Calculated properties

Compound & Space group & System & Method & Remark & Result & experiment \\
\hline
RbGdO$_2$ & #166 & (11$\bar{2}$0) slab, 7.0 Å film & DFT-PBEsol & - & largest single-site spin moment (m$_{max}$) 6.819 μ_B & - \\
Cs2NaFeH6 & P-3m1 & (11-20) surface, 9.2 Å film & HSEsol & - & largest single-site spin moment (m$_{max}$) 0.974 μ_B & - \\
Ag$_2$Cu$_2$TeO$_6$ & - & (010)-cut slab, about 9 Å thick (on the ordered crystal's own axes), with Zn for the outermost Cu & hybrid DFT (HSE06) & - & largest single-site spin moment (m$_{max}$) 0.740 μ_B & - \\
Mg$_2$ZnNiO$_4$ & #6 & - & AM05+U & - & largest single-site spin moment (m$_{max}$) 1.761 μ_B & - \\
CoSnF$_6$ & #148 & - & PBEsol+U & - & largest single-site spin moment (m$_{max}$) 2.798 μ_B & - \\
YHBrI & - & neutral bromine vacancy (V$_{\mathrm{Br}}$) in a sheet, 36-atom cell & HISS & doubtful: differences from other cells or methods may come from unequal k-meshes, smearings or other settings & largest single-site spin moment (m$_{max}$) 0.054 μ_B & - \\
BaReF$_6$ & #166 & (11$\bar{2}$0) slab, 7.5 Å film & r2SCAN+rVV10 & - & largest single-site spin moment (m$_{max}$) 1.725 μ_B & - \\
UGeTe & I4/mmm & - & HISS & - & largest single-site spin moment (m$_{max}$) 1.942 μ_B & ordered moment 1.5 μB (for U, 4 K, neutron powder diffraction) \\
YFeC & P42/mmc & Mn substituting for Fe, 1 in 8 & r2SCAN+rVV10 & - & largest single-site spin moment (m$_{max}$) 2.934 μ_B & - \\
KCrSeTe & #160 & (11$\bar{2}$0) slab, 7.9 Å film & hybrid DFT (HSE06) & - & largest single-site spin moment (m$_{max}$) 3.405 μ_B & - \\
cobalt chromate & #15 & - & optPBE-vdW & - & largest single-site spin moment (m$_{max}$) 2.482 μ_B & - \\
VCl3 & R-3 & sheet, 1 layer & DFT (r2SCAN) & - & largest single-site spin moment (m$_{max}$) 1.861 μ_B & - \\
NdAlH6 & R-3m & (11-20) surface, 6.3 Å film & PBEsol+SOC & - & largest single-site spin moment (m$_{max}$) 2.827 μ_B & - \\
Sc$_2$CrF$_8$ & #12 & - & DFT-PBEsol & - & largest single-site spin moment (m$_{max}$) 3.180 μ_B & - \\
NaFeGe$_2$O$_6$ pyroxene & - & (001) slab, 10.5 Å film & DFT (r2SCAN) & not the ground state & largest single-site spin moment (m$_{max}$) 3.978 μ_B & - \\
Rb$_2$MnCu$_2$Te$_4$ & - & (110)-cut slab, about 8 Å thick (on the ordered crystal's own axes), with Se for the outermost Te & DFT (LDA) & - & largest single-site spin moment (m$_{max}$) 3.473 μ_B & - \\
SnNb$_2$MoS$_8$ & #156 & substitutional antimony on the niobium site (Sb$_{\mathrm{Nb}}$) (site 2 of 2), 1 in 6 & HSE06+D3(BJ) & - & largest single-site spin moment (m$_{max}$) 0.648 μ_B & - \\
Ba3IrO7 & P4/mbm & (100) surface, 3.9 Å film & hybrid DFT (HSE06) & - & largest single-site spin moment (m$_{max}$) 0.446 μ_B & - \\
PrZnSbO & P4/nmm & - & DFT (r2SCAN) & doubtful: the cell isn't fully relaxed & largest single-site spin moment (m$_{max}$) 1.913 μ_B & - \\
Mn$_2$CuAs$_2$O$_8$ & #2 & - & vdW-DF2 & - & largest single-site spin moment (m$_{max}$) 4.351 μ_B & - \\
Cs$_2$IrClBr$_5$ & #107 & (100) slab, 11.0 Å film & hybrid DFT (HSE06) & - & largest single-site spin moment (m$_{max}$) 0.676 μ_B & - \\
V2NbMoS8 & Imm2 & - & HSEsol & - & largest single-site spin moment (m$_{max}$) 1.154 μ_B & - \\
CeIrGe$_3$ & #107 & - & DFT-PBEsol & - & largest single-site spin moment (m$_{max}$) 0.465 μ_B; DOS near E$_F$ (about ±0.4 eV) 1.977 states/eV per atom; electron spin polarization in an energy window around E$_F$ 46.04 % & ordered moment 0.62 μB (for Ce, 1.5 K, powder neutron diffraction) \\
HfZr$_2$Cr$_2$N$_5$ & #12 & (001) slab, 9.8 Å film & hybrid DFT (HSE06) & doubtful: the result may have an error that comes from the set-up or the analysis & largest single-site spin moment (m$_{max}$) 2.872 μ_B & - \\
Mn$_2$Hf$_2$ZrS$_8$ & #5 & - & GAM & - & largest single-site spin moment (m$_{max}$) 4.468 μ_B; ΔH$_{mix}$ relative to Mn$_2$Zr$_3$S$_8$ (C2/m) and Mn$_2$Hf$_3$S$_8$ (C2/m) -1.173 meV/atom & - \\
barium manganese fluoride & #36 & (010) slab, 22.6 Å film & DFT (r2SCAN) & not the ground state & largest single-site spin moment (m$_{max}$) 4.383 μ_B & - \\
Mg$_2$VO$_3$ & #12 & neutral magnesium antisite on the vanadium site (Mg$_{\mathrm{V}}$), 48-atom cell & DFT (r2SCAN) & - & largest single-site spin moment (m$_{max}$) 2.474 μ_B & - \\
Ruddlesden-Popper Sr3Fe2O6 & I4/mmm & (101) surface, 3.7 Å film & r2SCAN+rVV10 & not the ground state & largest single-site spin moment (m$_{max}$) 3.750 μ_B & - \\
MnCrF$_5$ & #15 & - & vdW-DF2 & - & largest single-site spin moment (m$_{max}$) 4.590 μ_B & - \\
Ba$_2$MnS$_3$ & #62 & - & DFT-PBEsol & not the ground state & largest single-site spin moment (m$_{max}$) 4.020 μ_B & ordered moment 3.38 μB (orthorhombic Pnma, single crystal, for Mn, 4 K, single-crystal neutron diffraction) \\
Mo$_3$VSe$_8$ & #187 & - & r2SCAN+rVV10 & - & largest single-site spin moment (m$_{max}$) 1.090 μ_B & - \\
Ba2LaCo2TaO8 & P4/mmm & - & hybrid DFT (HSE06) & - & largest single-site spin moment (m$_{max}$) 2.619 μ_B & - \\